compound & space group & system & expt. & method & volume [Å³/atom] \\
\hline
PbSn & P4/mmm & - & - & DFT-PBEsol & 30.2 \\
NiIr$_2$Ru & P3m1 & - & - & DFT-PBEsol & 13.1 \\
MnCs$_2$S$_2$ & Ibam & uniaxial strain ε = +1.5% along [001] & unstrained MnCs2S2 (Ibam): volume = 33.54 Å³/atom (diffraction) & PET-OMat-S+D3(BJ) (machine-learned potential) & 32.6 \\
Nb$_3$N$_5$ & Cmcm & - & - & SevenNet-l3i5 (machine-learned potential) & 13.3 \\
Fe$_7$O$_8$ & R$\bar{3}$m & - & - & DFT-PBEsol & 9.8 \\
bcc Fe & Im-3m & - & volume = 11.78 Å³/atom (diffraction) & DFT-PBE & 11.6 \\
CoPt$_2$MnB$_2$ & Cm & - & - & DFT-PBEsol & 10.6 \\
Mo$_3$NbTaNi & Cmm2 & - & - & DFT (LDA) & 14.9 \\